Q: What does TM give for RuCu2Ag [F-43m]?
A: The volume is 13.6 Å³/atom.

Q: What does SevenNet-0+D3(BJ) (machine-learned potential) give for Y₂AsPSe₈ [C2] (remark: doubtful: it relaxed to a cell whose proportions differ from the given one's by over 8%)?
A: The shear modulus (Hill average) is 9.16 GPa, the Young's modulus (Hill average) is 25.31 GPa, the Poisson's ratio (Hill average) is 0.381, the longitudinal speed of sound in a polycrystal is 3.118 km/s, the transverse speed of sound in a polycrystal is 1.367 km/s and the elastic Debye temperature is 155.4 K.

Task: estimate the TM result for TaMo2SiC4 [P3m1].
Answer: density of states within about 0.2 eV of the Fermi level 0.123 states/eV per atom

Experimentally, InAs (F-43m) has a volume of 27.79 Å³/atom (diffraction).
Task: estimate the r2SCAN result for wurtzite InAs [P63mc].
Answer: volume 28.5 Å³/atom

Q: What does LDA give for TiCu₂ [Cmcm]?
A: The density of states within about 0.4 eV of the Fermi level is 0.563 states/eV per atom.

Q: What does PBEsol give for CrCoPt₂ [P4/mmm] (remark: doubtful; without LO-TO splitting)?
A: The highest zone-center phonon is 248 cm-1.

Q: What does HSE06 give for YAuOSe [P4/nmm]?
A: The volume is 18.2 Å³/atom.

Task: estimate the r2SCAN result for Cs₂Cu₂SSe [Amm2].
Answer: electron effective mass 0.38 m_e

Task: estimate the MS-B86bl result for Cs₂K₂OI₂ [I4/mmm].
Answer: volume 45.5 Å³/atom

Task: estimate the PET-OMAD-S (machine-learned potential) result for Ba₂BiI [R3̄m].
Answer: shear modulus (Hill average) 10.95 GPa, Young's modulus (Hill average) 27.60 GPa, elastic constant C11 37.99 GPa, elastic constant C12 12.90 GPa, elastic constant C13 13.12 GPa and elastic constant C33 23.26 GPa

Task: estimate the PBEsol result for SrPbF₆ [R3̄].
Answer: theoretical band gap 2.91 eV

Task: estimate the PBEsol result for Pb₃S₂Se [P3̄m1] (remark: doubtful).
Answer: lattice thermal conductivity along the c axis at 300 K 1.593 W/(m K)